Simulation summary

At the DFT-LDA level, HfSeTe (P-6m2, No. 187) shows an electronic density of states near the Fermi level (within about 0.4 eV) of 0.444 states/eV per atom. At the hybrid DFT (HSE06) level, the (11-20) face of CuPt-ordered InAs0.5Sb0.5 (R3m, No. 160) (thickness t = 9.1 Å) shows a calculated bandgap of 1.22 eV. In the lab, InAs0.5Sb0.5 (alloy, zinc blende, F-43m) shows a band gap of 0.11 eV (film, 5 K, magneto-infrared transmission). According to DFT (PBEsol), a neutral Sb vacancy in Na3SbO3 (I-43m) (28-atom cell) has an average displacement of first-nearest-neighbor atoms away from the defect site of 0.263 Å and a largest atomic shift in the host crystal of 0.264 Å. At the DFT (PBEsol) level, the (100) face of LaNi2Ge2 (I4/mmm, No. 139) (thickness t = 4.2 Å) shows a γ_surf of 1.39 J m⁻².